Simulation summary

| Crystal | Symmetry | Case | Functional | Remark | Result | experiment |
|---|---|---|---|---|---|---|
| hexagonal Li6AsBi | P-6m2 | - | PBEsol | without LO-TO splitting | highest-frequency Γ mode without LO–TO splitting 459 cm^-1 | - |
| trigonal Fe3Co3Pt4 | P3m1 | - | r2SCAN+rVV10 | - | electronic density of states near the Fermi level (within about 0.2 eV) 0.786 states/eV per atom; spin polarization near EF -48.31 %; maximum local spin moment 3.125 μ_B | - |
| tetragonal Al3B2Sb5 | I-4m2 | - | HSE06 | doubtful: it includes the strain energy of another functional's geometry | formation energy per atom 0.11 eV atom⁻¹ | - |
| HgWF6 | R-3m | - | PBEsol | - | formation energy per atom -2.27 eV atom⁻¹ | - |
| tetragonal SiGe7 | P-4m2 | under uniaxial strain of +3% in the [001] direction, other dimensions fixed | MACE-MPA-0 (machine-learned potential) | - | E(ε) − E(0) 7.164 meV/atom; uniaxial stress (tension positive) 3.208 GPa | - |
| tetragonal NaCu2SbS4 | I-42m | - | PET-MAD-S 1.6 (machine-learned potential) | - | G_VRH 16.84 GPa; E_Hill 45.90 GPa; elastic stiffness coefficient c11 75.18 GPa; elastic stiffness coefficient c12 48.78 GPa; elastic stiffness coefficient c13 47.88 GPa; elastic stiffness coefficient c33 65.44 GPa | - |
| rhombohedral Al5PSb4 | R3m | biaxial ε∥ = +1%, (0001) plane | OFR2 | - | computed Eg 0.43 eV | - |
| rhombohedral TaCo3 | R-3m | - | r2SCAN | - | unit-cell parameter a 5.109 Å; lattice constant c 18.59 Å; mass density 12.73 g/cc; mean NN distance 2.467 Å; shortest distance between cobalt and a neighbouring atom 2.408 Å | a = 5.186, c = 18.87 Å (diffraction); TaCo3 (α, Cu3Au type, Pm-3m): density = 12.25 g/cm³ (X-ray density, metastable phase, X-ray diffraction) |